Benchmark for Rb (Im-3m)

Density: calculated: DFT (PBEsol) 1.646 g/cm³; DFT (PBE) 1.558 g/cm³; DFT (r2SCAN) 1.5 g/cm³ | experiment: 1.53 g/cm³ (bc cubic, 293 K); 1.532 g/cm³ (body-centered cubic); 1.534 g/cm³ (bcc); 1.5 g/cm³ (bcc)
Cohesive energy: calculated: DFT (r2SCAN) 0.75 eV/atom; r²SCAN+rVV10 0.83 eV/atom | experiment: 81 kJ/mol, or 0.84 eV per atom (atomization enthalpy); 86 kJ/mol, or 0.891 eV per atom (sublimation enthalpy)
Poisson's ratio: calculated: DFT (r2SCAN) 0.332; PBEsol+D3 0.332; rev-vdW-DF2 0.401; r²SCAN+rVV10 0.334; DFT (PBEsol) 0.357; PET-OMat-S (machine-learned potential) 0.426; r²SCAN+D3(BJ)+SOC 0.333; vdW-DF 0.371; DFT-LDA 0.354; optB88-vdW 0.353; PBE+D4 0.354; revPBE 0.348 | experiment: 0.3 (bcc, 298 K); 0.292 (bcc); 0.29 (bcc); 0.352 (Voigt-Reuss-Hill average of measured elastic constants)